cubic PaNaXe<sub>2</sub>Br<sub>6</sub> in Fm-3m, no. 225
functional: r²SCAN+rVV10
orientation-averaged dn/dp: 57.48 10⁻³ per GPa
maximum acousto-optical figure of merit n⁶p²/(ρv³) for longitudinal sound waves: 110.52 10⁻¹⁵ s³/kg
maximum n⁷p²/(ρv) for Brillouin scattering: 459.1 10⁻⁹ m² s/kg

tetragonal Ga<sub>2</sub>PtTe<sub>4</sub> in I4/m, no. 87
functional: r²SCAN, of the electrons alone, at long wavelengths
double refraction: 0.017
RI: 3.441

Li2NiN in P-3m1
functional: r2SCAN
total magnetic moment per atom: 0.0 μ_B/atom

trigonal TiLi<sub>4</sub>B<sub>4</sub> in P-3m1, no. 164
functional: PBEsol
300 K nanowire resistivity for a square cross section 8 nm on a side: 20.8 micro-ohm cm

CuGa3P2S2 in Pmn21
functional: r2SCAN
crystal density: 4.24 g cm⁻³
signed distance to the hull of all other phases (positive above): 49 meV/atom
cohesive energy (E<sub>coh</sub>): 3.71 eV/atom

trigonal CsTiO<sub>4</sub>B in P3, no. 143
functional: r2SCAN
calculated VBM–CBM gap: 4.1 eV

triclinic NbOI<sub>2</sub> in P-1, no. 2
functional: r²SCAN+rVV10
average volume per atom: 27 Å³ per atom

Ba3CaIr2O9 in P-3m1
functional: r2SCAN
reflectance difference between polarizations at 633 nm: 2 points
ratio of the second-largest to the largest principal plasma energy: 1
average interband ε<sub>2</sub> from 800 to 2500 nm: 4.8
mean absorption cross section per unit volume of a small sphere in water at wavelengths from 700 to 1350 nm: 10.0 μm² per μm³
mean absorption cross section per unit volume of a small sphere in water at wavelengths from 400 to 700 nm: 11.3 μm² per μm³

NaZn2AlO4 in I-42m
functional: r2SCAN
total magnetic moment per atom: 0.0 μ_B/atom

orthorhombic ScOBr in Cmcm, no. 63
functional: r²SCAN+D4
crystal density: 3.64 g cm⁻³
signed distance to the hull of all other phases (positive above): 7 meV/atom

tetragonal Cu<sub>2</sub>TlSe<sub>2</sub> in I4/mmm, no. 139
functional: linear response in PBEsol
electron-phonon interaction constant λ: 0.28

orthorhombic Be<sub>3</sub>Ru in Pmmn, no. 59
functional: r2SCAN
heat of formation: -0.4 eV/atom

rhombohedral Cu<sub>3</sub>NaTe<sub>2</sub> in R-3m, no. 166
functional: HSE06 with spin-orbit coupling
calculated VBM–CBM gap: 0.8 eV

Li2SrSiO4 in P3121
functional: r2SCAN
hydrostatic piezoelectric strain constant: 0.0 pC/N
maximum shear-mode piezoelectric charge coefficient: 3.5 pC/N
max. thickness-shear k²: 0.9 %

Na3SbS4 in I-43m
functional: HSE06
average volume per atom: 23 Å³ per atom
experiment: Na3SbS4 (P-421c): volume = 23.39 Å³/atom (diffraction)

tetragonal CuZrSi in I4/mmm, no. 139
functional: r2SCAN
heat of formation: -0.7 eV/atom